formula, symmetry, system, method, remark, result, measured
Ir₃Zr₅, "P6₃/mcm, hexagonal", "Hf on the Zr site (8-fold site), 1 in 20", DFT-r2SCAN, -, density of states within about 0.4 eV of the Fermi level 0.820 states/eV per atom, -
Ti5WRu4, P4/mmm, -, HSE12, -, density of states within about 0.2 eV of the Fermi level 0.273 states/eV per atom, -
MoW₂NbS₈, "Imm2, orthorhombic", "Bi on the W site, 1 in 4", vdW-DF3-opt1, -, density of states within about 0.4 eV of the Fermi level 0.415 states/eV per atom, -
Ga₆AuRu₅ (001) surface, "Immm, orthorhombic", 19.1 Å film, optB88-vdW, doubtful: it includes the strain energy of another functional's geometry, surface energy 1.68 J/m2, -
Nb₂HfSi₂ (100) surface, "P4/mbm, tetragonal", 10.2 Å film, vdW-DF-C09, -, work function 3.86 eV, -
Bi₂MnTi₄ (101) surface, "I4/mcm, tetragonal", 8.9 Å film, DFT-PBEsol, -, work function 3.98 eV, -
CaCu2O3, Pmmn, "K substituting for Ca, 1 in 8", DFT-PBEsol, -, density of states within about 0.4 eV of the Fermi level 0.267 states/eV per atom, -
Ga₃Ir₄Mn, "I4/mmm, tetragonal", "neutral Mn vacancy defect, 32-atom cell", DFT-r2SCAN, -, mean outward shift of the defect site's first shell of neighbours -0.043 Å; largest shift of a host atom 0.097 Å, -
Ag₄V₃Hf₃, "Amm2, orthorhombic", -, DFT-HSE06, -, density of states within about 0.4 eV of the Fermi level 0.671 states/eV per atom, -
ZnCaSi, "P6₃/mmc, hexagonal", "Ni on the Zn site, 1 in 8", DFT-r2SCAN, doubtful, substitution energy 0.25 eV, -
Ag₂RbKO₄, "Amm2, orthorhombic", -, DFT-r2SCAN, -, volume 20.0 Å³/atom, -
RuNi3Si8, Fmmm, "In substituting for Si, 1 in 16", DFT-r2SCAN, -, density of states within about 0.4 eV of the Fermi level 0.239 states/eV per atom, -
VNiSi, Pnma, "(010) surface, 7.0 Å film", BEEF-vdW, -, work function 4.81 eV, -
Ni₂Co₄Fe (112̄0) surface, "R3m, rhombohedral", 4.9 Å film, DFT-r2SCAN, -, density of states within about 0.2 eV of the Fermi level 0.805 states/eV per atom; spin polarisation near the Fermi level -61.63 %; largest spin moment on one atom 3.267 μB, -
PtGeTe (001) surface, "P2₁3, cubic", 9.4 Å film, DFT-HSE06, -, ionization energy 4.93 eV, -
PdNb₃S₆, "R3̄, rhombohedral", -, DFT-r2SCAN, -, energy of formation -1.08 eV/atom, -
GaIrCaBa, "R3m, rhombohedral", "neutral Ca antisite on the Ba site, 28-atom cell", r²SCAN+SOC, -, density of states within about 0.4 eV of the Fermi level 0.745 states/eV per atom, -
FeCo4Ge, C2/m, "(110) surface, 12.6 Å film", HISS, doubtful, work function 4.10 eV, -
Sn₂Cu (100) surface, "Pnma, orthorhombic", 8.0 Å film, DFT-r2SCAN, -, work function 4.26 eV, -
Bi₂Se₂Te, "R3m, rhombohedral", "2D sheet, 2 layers", DFT (LDA), -, calculated band gap 0.45 eV, "bulk Bi2Se2Te (alloy, R-3m): band gap = 0.25 eV (ARPES at 10-80 K)"
Al₈CuWTi₂, "Amm2, orthorhombic", "Ge on the Al site (next to 6 Al, 2 Cu, 2 Ti and 2 W), 1 in 24", DFT-HSE06, doubtful: it includes the strain energy of another functional's geometry, substitution energy 0.50 eV, -
WV2O6, P42/mnm, "Ta substituting for V, 1 in 8", r²SCAN+rVV10, -, density of states within about 0.4 eV of the Fermi level 0.291 states/eV per atom; spin polarisation near the Fermi level 94.67 %; net spin moment of the cell 16 μB; largest spin moment on one atom 1.724 μB, -
TaWAs2, Pmn21, -, DFT-r2SCAN, -, volume 17.1 Å³/atom, -
AlPd₁₄Nb, "P4/mmm, tetragonal", "neutral Nb antisite on the Pd site (site 5 of 5), 32-atom cell, from the pure elements", DFT-HSE06, doubtful: it includes the strain energy of another functional's geometry, defect formation energy -1.78 eV, -
Ag₃Pd₂Mg₄ (101̄0) surface, "P3̄m1, trigonal", 7.8 Å film, DFT-r2SCAN, -, surface energy 1.20 J/m2, -
TiZr₂N (112̄0) surface, "P6₃/mmc, hexagonal", 6.3 Å film, HISS, -, calculated band gap 0.00 eV, -
post-perovskite MgGeO₃, "Cmcm, orthorhombic", "Co on the Ge site, 1 in 6", DD-r²SCANH, -, calculated widest gap near the Fermi level 4.149 eV; calculated gap between filled and empty levels 4.149 eV; net spin moment of the cell 1 μB; largest spin moment on one atom 1.109 μB, "undoped MgGeO3 (Pbca): optical gap = 5.68 eV (polycrystal, 295 K, diffuse reflectance)"
HfZrSi4C6, Cm, -, mTASK, -, hole mass (harmonic mean over directions) 0.821 m_e, -
ZnRbP (112̄0) surface, "P6̄m2, hexagonal", 6.1 Å film, HISS+SOC, -, calculated smallest direct gap 1.968 eV, -
BiY₂O₂, "I4/mmm, tetragonal", "Ge on the Bi site, 1 in 5", DFT-HSE06, -, substitution energy 1.19 eV, -
CaSr₂BaO₄, "P4/mmm, tetragonal", -, DFT-HSE06, -, bulk modulus 89 GPa, -
HfLaSbO₆ (112̄0) surface, "P312, trigonal", 8.1 Å film, SevenNet-l3i5 (machine-learned potential), -, surface energy 1.17 J/m2, -